Computed values

Crystal; Symmetry; Method; V/N [Å³ per atom]; observed
monoclinic Cd4 Hg1 S6 Zn1; Cm; DFT-PBEsol; 24; -
Cr2SnSi3; C2; DFT-r2SCAN; 13; -
tetragonal Al5 Pt1 Rh4; P4/mmm; PET-OMat-S (machine-learned potential); 14; -
β-RbCuC2; -; DFT-HSE06; 26; volume = 24.47 Å³/atom (diffraction)
Li3ClI2; Imm2; DFT-r2SCAN; 28; -
CaScCuSe3; P21/m; r2SCAN+D3(BJ); 22; -
monoclinic Cu2 Ir1 Ni1 Ru2; C2/m; DFT-HSE06; 13; -
rhombohedral Ga13 N2; R-3m; DFT-r2SCAN; 19; -